According to DFT-r2SCAN, Pd₃VTi₄ in #123 has an E_f of -0.40 eV atom⁻¹.

At the PET-MAD-S 1.6 (machine-learned potential) level, cotunnite lead chloride in #62 shows a V/N of 27.4 Å³/atom. Measurements on it find a volume of 25.91 Å³/atom (diffraction).